Compound & Symmetry & Case & Functional & Remark & Result & measured \\
\hline
tetragonal GaCuAg$_{4}$As & P4/mmm & - & DFT (r2SCAN) & doubtful: the k-mesh, or the interpolation on it, may be too coarse & lattice constant a 4.239 Å; lattice constant c 6.800 Å & - \\
triclinic In$_{2}$AgCuSe$_{2}$Te$_{2}$ & P1 & - & DFT (r2SCAN) & - & lattice constant a 6.142 Å; lattice constant b 6.151 Å; lattice constant c 7.503 Å; density 5.814 g/cm³; mean distance to the nearest neighbour 2.548 Å; shortest distance from In to its first shell of neighbours 2.630 Å & - \\
hexagonal ordered Ta$_{0.5}$Nb$_{0.5}$C & P$\bar{6}$m2 & - & DFT (r2SCAN) & - & lattice constant a 3.700 Å; lattice constant c 4.421 Å; density 9.438 g/cm³; mean distance to the nearest neighbour 2.136 Å & - \\
RhPt2Sn & P4/mmm & -2.4% uniaxial strain along [110] & DFT (r2SCAN) & - & lattice constant a 3.913 Å; lattice constant c 4.101 Å; density 16.19 g/cm³; mean distance to the nearest neighbour 2.726 Å; shortest distance from Pt to its first shell of neighbours 2.726 Å; longest distance from Pt to its first shell of neighbours 2.834 Å & - \\
rhombohedral GaTa$_{2}$C & R3m & - & DFT (r2SCAN) & - & lattice constant a 3.086 Å; lattice constant c 20.56 Å; density 13.03 g/cm³; mean distance to the nearest neighbour 2.332 Å; shortest distance from Ga to another atom 2.796 Å & GaTa2C (P63/mmc): density 13.05 g/cm³ (theoretical density from lattice parameters) \\
orthorhombic Pt$_{2}$B & Pnnm & - & DFT (PBEsol) & - & lattice constant a 4.242 Å; lattice constant b 5.581 Å; lattice constant c 3.262 Å; density 17.25 g/cm³; mean distance to the nearest neighbour 2.148 Å & - \\
tetragonal GaCu$_{2}$BS$_{4}$ & I$\bar{4}$ & - & hybrid DFT (HSE06) & - & lattice constant a 5.185 Å; lattice constant c 9.814 Å; density 4.228 g/cm³; mean distance to the nearest neighbour 2.078 Å; shortest distance from Ga to its first shell of neighbours 2.287 Å; longest distance from Ga to its first shell of neighbours 2.287 Å & - \\
orthorhombic PdV$_{5}$ & Cmmm & -2.25% uniaxial strain along [001] & DFT (r2SCAN) & - & lattice constant a 4.406 Å; lattice constant b 12.37 Å; lattice constant c 2.933 Å; density 7.503 g/cm³; mean distance to the nearest neighbour 2.490 Å; shortest distance from V to its first shell of neighbours 2.449 Å & - \\
hexagonal NaO & P$\bar{6}$m2 & - & DFT (r2SCAN) & - & lattice constant a 3.648 Å; lattice constant c 4.334 Å; density 2.593 g/cm³; mean distance to the nearest neighbour 1.966 Å; mean distance from Na to its 6 nearest neighbours 2.384 Å & NaO (hexagonal, P-62m): density 2.6 g/cm³ \\
tetragonal Na$_{2}$O & P4$_{2}$/mnm & - & hybrid DFT (HSE06) & - & lattice constant a 5.197 Å; lattice constant c 3.635 Å; density 2.097 g/cm³; mean distance to the nearest neighbour 2.278 Å; mean distance from Na to its 3 nearest neighbours 2.287 Å & Na2O (Fm-3m): density 2.39 g/cm³ (298 K) \\
cubic SnTi$_{3}$ & Pm$\bar{3}$n & - & DFT (PBEsol) & - & lattice constant a 5.177 Å; density 6.279 g/cm³; mean distance to the nearest neighbour 2.665 Å & SnTi3 (P63/mmc): density 6 g/cm³ \\
orthorhombic Zn$_{6}$Au$_{2}$CuNb$_{3}$ & Cmmm & -1.2% uniaxial strain along [010] & DFT (r2SCAN) & - & lattice constant a 4.037 Å; lattice constant b 11.91 Å; lattice constant c 7.610 Å; density 10.24 g/cm³; mean distance to the nearest neighbour 2.684 Å; shortest distance from Cu to its first shell of neighbours 2.654 Å & - \\
CoCuGa2 & I-4m2 & - & DFT (r2SCAN) & - & lattice constant a 3.528 Å; lattice constant c 7.933 Å; density 8.807 g/cm³; mean distance to the nearest neighbour 2.495 Å & - \\
trigonal PtHfS$_{4}$ & P$\bar{3}$m1 & +1% biaxial strain in the (0001) plane & HSE06+D3 & - & lattice constant a 3.600 Å; lattice constant c 11.19 Å; density 6.638 g/cm³; mean distance to the nearest neighbour 2.458 Å; shortest distance from Pt to its first shell of neighbours 2.387 Å; longest distance from Pt to its first shell of neighbours 2.387 Å & - \\
MnNiO2 & Cmmm & at 12 GPa & DFT (PBEsol) & - & lattice constant a 5.878 Å; lattice constant b 8.202 Å; lattice constant c 2.936 Å; density 6.832 g/cm³; mean distance to the nearest neighbour 2.030 Å; shortest distance from Ni to its first shell of neighbours 2.007 Å & - \\
tetragonal PtMgSrGe$_{2}$ & I$\bar{4}$m2 & +1.5% biaxial strain in the (001) plane & DFT (r2SCAN) & - & lattice constant a 4.354 Å; lattice constant c 11.01 Å; density 7.198 g/cm³; mean distance to the nearest neighbour 2.738 Å; shortest distance from Pt to its first shell of neighbours 2.632 Å; longest distance from Pt to its first shell of neighbours 2.632 Å & - \\
rhombohedral SnNiF$_{6}$ & R$\bar{3}$ & -1% uniaxial strain along [0001] & hybrid DFT (HSE06) & - & lattice constant a 5.332 Å; lattice constant c 13.64 Å; density 4.324 g/cm³; mean distance to the nearest neighbour 1.973 Å; shortest distance from Sn to its first shell of neighbours 1.968 Å; longest distance from Sn to its first shell of neighbours 1.968 Å & unstrained SnNiF6 (R-3): a = 5.152, c = 13.763 Å (diffraction) \\
rhombohedral ZrSe$_{2}$ & R$\bar{3}$m & - & r²SCAN+rVV10 & - & lattice constant a 3.792 Å; lattice constant c 19.05 Å; density 5.235 g/cm³; mean distance to the nearest neighbour 2.692 Å & ZrSe2 (hexagonal, P-3m1): density 5.48 g/cm³ \\
cubic NbFeSr$_{2}$O$_{6}$ & Fm$\bar{3}$m & - & hybrid DFT (HSE06) & not the ground state; doubtful: two programs disagree under PBEsol & lattice constant a 7.935 Å; mean distance to the nearest neighbour 2.138 Å; mean distance from Sr to its 12 nearest neighbours 2.806 Å & - \\
tetragonal Zn$_{3}$HfLi$_{2}$ & P4/mmm & - & DFT (r2SCAN) & - & lattice constant a 3.076 Å; lattice constant c 9.757 Å; density 6.990 g/cm³; mean distance to the nearest neighbour 2.675 Å; mean distance from Zn to its 8 nearest neighbours 2.719 Å & - \\
tetragonal Ag$_{4}$Nb & I4/m & -3% biaxial strain in the (001) plane & DFT (r2SCAN) & - & lattice constant a 6.222 Å; lattice constant c 4.366 Å; density 10.30 g/cm³; mean distance to the nearest neighbour 2.773 Å; shortest distance from Nb to its first shell of neighbours 2.791 Å; longest distance from Nb to its first shell of neighbours 2.932 Å & - \\
trigonal Ag$_{2}$Cu$_{3}$Ni & P$\bar{3}$m1 & -1% uniaxial strain along [0001] & DFT (r2SCAN) & - & lattice constant a 2.699 Å; lattice constant c 12.64 Å; density 9.679 g/cm³; mean distance to the nearest neighbour 2.577 Å; shortest distance from Ag to its first shell of neighbours 2.699 Å; longest distance from Ag to its first shell of neighbours 2.710 Å & - \\
AlNbO4 & Cmmm & -1.5% uniaxial strain along [100] & hybrid DFT (HSE06) & - & lattice constant a 6.261 Å; lattice constant b 6.488 Å; lattice constant c 2.985 Å; density 5.036 g/cm³; mean distance to the nearest neighbour 1.928 Å; shortest distance from Nb to its first shell of neighbours 1.934 Å & - \\
Ti2TaMo3 & P4mm & - & DFT (PBEsol) & - & lattice constant a 3.145 Å; lattice constant c 9.576 Å; density 9.900 g/cm³; mean distance to the nearest neighbour 2.695 Å & - \\